First-principles data

orthorhombic As1 In2 N1 [Pmn2<sub>1</sub>, #31], (001) biaxial strain, ε<sub>∥</sub> = +3.6%, ε<sub>⊥</sub> = 0 by PW91 -> calculated band gap 0.00 eV
tetragonal Si1 Te1 Zr1 [P4/nmm, #129], uniaxially strained by -3% along [110] by LDA -> calculated band gap 0.00 eV
akimotoite (MgSiO<sub>3</sub>) by GW (G0W0 from PBEsol) -> calculated band gap 8.34 eV [measured: MgSiO3 (enstatite, Pbca): band gap = 8.8 eV (300 K, normal-incidence specular reflectance)]
skippenite (Bi<sub>2</sub>Se<sub>2</sub>Te) by LDA -> calculated band gap 0.43 eV [measured: Bi2Se2Te (alloy, R-3m): band gap = 0.25 eV (ARPES at 10-80 K)]